First-principles data

Compound, Symmetry, Case, Method, Remark, Result, lab value
rhombohedral gallium nitride, "R3m, no. 160", (0001) in-plane biaxial strain of -1.6%, r2SCAN meta-GGA, -, computed band gap 2.32 eV, "unstrained GaN (wurtzite, P63mc): band gap 3.4 eV (optical)"
monoclinic Ga2 Ge2 O7, "C2/m, no. 12", -, SevenNet-l3i5 (machine-learned potential), -, shear modulus (Hill average) 51.60 GPa; Young's modulus (Hill average) 138.0 GPa; Poisson's ratio (Hill average) 0.337; longitudinal speed of sound in a polycrystal 6.414 km/s; transverse speed of sound in a polycrystal 3.180 km/s; elastic Debye temperature 467.6 K, -
tetragonal Cl5 Cs2 I1 Si1, "I4mm, no. 107", -, PET-MAD-S 1.6+D3(BJ) (machine-learned potential), without LO-TO splitting, top optical phonon 406 cm-1, -
Au3Al, Immm, -, HSE06 hybrid DFT, -, volume 16.8 Å³/atom, -
trigonal S2 Se4 Sn3, "P3m1, no. 156", -0.5% strain applied along the [0001] axis, r2SCAN+D3(BJ), -, lowest optical phonon at the zone centre (negative if imaginary) 20.24 cm⁻¹, -
rhombohedral cadmium sulfide, "R3m, no. 160", -, r2SCAN+D4, -, computed smallest direct gap 1.585 eV, CdS (P63mc): band gap 2.4 eV (bulk)
tetragonal Ag1 Mg2 Sc3, "P4/mmm, no. 123", -, r2SCAN meta-GGA, -, resistivity from phonons at 300 K (in the basal plane) 29.58 μΩ cm; resistivity from phonons at 300 K (along c) 33.60 μΩ cm; electron-phonon coupling constant λ 0.346; electrons' mean free path at 300 K 4.539 nm, -
trigonal Cl6 Cs1 Pb1 Tl1, "P312, no. 149", (11-20) in-plane biaxial strain of +2%, r2SCAN+SOC, -, "energy relative to the unstrained cell 0.800 meV/atom; mean in-plane stress, positive in tension 0.178 GPa", -
K5RbOTe2, I4mm, -, r2SCAN+D3(BJ)-ATM, -, static permittivity 8.4, -
monoclinic As2 Mg1 Sn2, "C2/m, no. 12", -, DFT (PBEsol), -, volume 23.6 Å³/atom, -
rhombohedral Al2 In1 N5 Sc2, "R3m, no. 160", -, DFT (PBEsol), -, elastic constant C13 95.55 GPa; elastic constant C33 476.9 GPa; elastic constant C44 129.7 GPa; Poisson's ratio (Hill average) 0.234; longitudinal speed of sound in a polycrystal 8.789 km/s; transverse speed of sound in a polycrystal 5.176 km/s, -
hexagonal Co3 Si1, "P6_3/mmc, no. 194", (10-10) in-plane biaxial strain of +1%, PET-MAD-S 1.6 (machine-learned potential), without LO-TO splitting, top optical phonon 369 cm-1, -